Simulation summary

potassium peroxide (Cmce, No. 64), -0.75% uniaxial strain along [100]; PBEsol; mean electron effective mass: 0.97 electron masses
MgNi2O3 (Cmmm, No. 65), on the lattice of MgCu2O3; r2SCAN; net magnetic moment: 0.26 μB per atom
CsCaBiBr6 (P-31m, No. 162); PET-OMAD-S (machine-learned potential); volume: 39.1 Å³ per atom
Sc3Fe2RuSi3 (Amm2, No. 38), -3.6% biaxial strain in the (001) plane, other dimensions held; PBEsol; net magnetic moment: 0.04 μB per atom
Ti3Se4 (C2/m, No. 12); PBEsol; lattice constant a: 13.38 Å; lattice constant b: 3.470 Å; lattice constant c: 6.382 Å; density: 5.818 g/cm³; mean distance to the nearest neighbour: 2.537 Å; β of the conventional cell: 117.7 °
PbZnS2O8 (P-3); HSE06; calculated band gap: 6.32 eV
Pb4SnSe2Te3 (I4mm, No. 107); r2SCAN; volume: 32.5 Å³ per atom
Sr2Pd3ZnGe4 (P-4m2), -0.5% uniaxial strain along [001]; r²SCAN+SOC; volume: 19.8 Å³ per atom
BaMgO2 (P4/nmm, No. 129); SevenNet-l3i5 (machine-learned potential); elastic constant C11: 95.65 GPa; elastic constant C12: 157.2 GPa; elastic constant C13: 42.95 GPa; elastic constant C33: 157.7 GPa; elastic constant C44: 37.59 GPa
C16H24B2P2 (P-1, No. 2), at 0.5 GPa; r²SCAN+D3(BJ); volume: 8.9 Å³ per atom [experiment: C16H24B2P2 (P-1) at ambient pressure: volume 9.55 Å³/atom (99 K, diffraction)]
PuCoC2 (Amm2, No. 38), +2.25% biaxial strain in the (001) plane; r2SCAN; calculated band gap: 0.00 eV
Zr2Pt3 (Cmcm, No. 63); r2SCAN; density of states within about 0.2 eV of the Fermi level: 0.482 states/eV per atom
Ge3SeTe2 (P3m1); DSH; calculated smallest direct gap: 0.853 eV
Zr3GeO8 (I-42m, No. 121), at 3 GPa; HSE06+BSE; binding energy of the lowest direct exciton: 0.559 eV; energy of the lowest bright exciton: 5.600 eV; refractive index at 589 nm with excitons: 2.230
Co4CuSe8 (F-43m, No. 216), +2.4% uniaxial strain along [001]; r2SCAN; density: 6.372 g/cm³; mean distance to the nearest neighbour: 2.346 Å; shortest distance from Cu to its first shell of neighbours: 2.344 Å; longest distance from Cu to its first shell of neighbours: 2.344 Å; mean transverse strain: -0.817 %
Hg3CdS2Se2 (Cmm2, No. 35); TM (remark: doubtful: it includes the strain energy of another functional's geometry); formation energy: -0.22 eV per atom
InB3N4 (Amm2, No. 38), -0.75% biaxial strain in the (010) plane; HSE06; calculated band gap: 1.90 eV
Re3Fe3Ga2 (Pmmm, No. 47); PBEsol+DMFT; largest lasting moment of a d shell in the paramagnet: 2.082 μB; largest instantaneous moment of a d shell: 2.464 μB
Ti2CrRu (Fm-3m, No. 225); r2SCAN; calculated band gap: 0.00 eV
Ge3NbO8 (Cmmm, No. 65), on the lattice of Hf3NbO8; PBEsol; density of states within about 0.4 eV of the Fermi level: 0.162 states/eV per atom
ZnCdHg4S2Se4 (Cm, No. 8); r2SCAN; formation energy: -0.42 eV per atom
Ca3NiMnO6 (R-3c); PBEsol (remark: not the ground state); extinction coefficient at 589 nm: 0.124; refractive index at 193 nm: 1.959; extinction coefficient at 193 nm: 1.010
monoclinic Ba2BiTaO6; r2SCAN; energy relative to the Pmm2 structure: -133.1 meV/atom
LiH3N3C3Se3Cl (R3m, No. 160); r²SCAN+D3(BJ); calculated smallest direct gap: 1.635 eV
UPtSn (F-43m, No. 216); HSE03; calculated band gap: 0.00 eV
C15H10O2 (P-1); HSE06+D3(BJ) (remark: without LO-TO splitting); highest zone-center phonon frequency: 3258 cm⁻¹
gamma-MoC (P-6m2); LDA; density of states within about 0.2 eV of the Fermi level: 0.208 states/eV per atom; mean Fermi velocity: 5.802 10⁵ m/s
Co4InSn2Sb (I4/mmm, No. 139), on the lattice of Ag4InSn2Sb; HSE06; density of states within about 0.2 eV of the Fermi level: 0.521 states/eV per atom; spin polarisation near the Fermi level: -12.13 %; largest spin moment on one atom: 2.080 μB
TiBrI2 (Ama2, No. 40), +2% uniaxial strain along [010]; rVV10 (remark: doubtful: the k-mesh, or the interpolation on it, may be too coarse); density of states within about 0.2 eV of the Fermi level: 0.959 states/eV per atom; spin polarisation near the Fermi level: 52.12 %; largest spin moment on one atom: 0.149 μB
carbon dioxide (Pbcn, No. 60); HSE06+D3; lattice constant c: 5.962 Å; density: 1.563 g/cm³; mean distance to the nearest neighbour: 1.162 Å [experiment: CO2 (solid, Pa-3): density 1.56 g/cm³ (solid)]
Ce2N2Cl5 (Cmmm), at 1 GPa; optB88-vdW (remark: doubtful: the run may have ended in a false, metastable or unconverged electronic or spin state); volume: 26.4 Å³ per atom
CoAg3Al3 (R3m, No. 160); r2SCAN; lattice constant a: 2.857 Å; lattice constant c: 46.31 Å; density: 7.051 g/cm³; mean distance to the nearest neighbour: 2.685 Å